DFT results

CdHg3S4 (space group P3m1) by PET-OMat-S+D3(BJ) (machine-learned potential) → volume 25.8 Å³ per atom
calcium boride (space group No. 221), +1.6% biaxial strain in the (110) plane by rVV10 → volume 10.4 Å³ per atom [expt.: unstrained CaB6 (Pm-3m): volume = 10.17 Å³/atom (diffraction)]
MoW3O12 (space group No. 25), -0.75% biaxial strain in the (100) plane by MACE-MPA-0 (machine-learned potential) → volume 14.4 Å³ per atom
TiHfMg2O6 (space group No. 107) by DFT (PBEsol) → volume 13.0 Å³ per atom